Within HSE06 hybrid DFT, As1 Cd2 Sb3 Sn2 (space group C2) (+1.5% axial strain in the [100] direction) (remark: doubtful: the k-points may have missed a band edge, or a crossing of bands) is found to have a calculated VBM–CBM gap of 0.16 eV.
Within DFT-LDA, Mg1 O1 is found to have a cell volume per atom of 9.0 A^3/atom. In the lab, Mg1 O1 (Fm-3m) shows a volume of 9.31 Å³/atom (296 K, diffraction).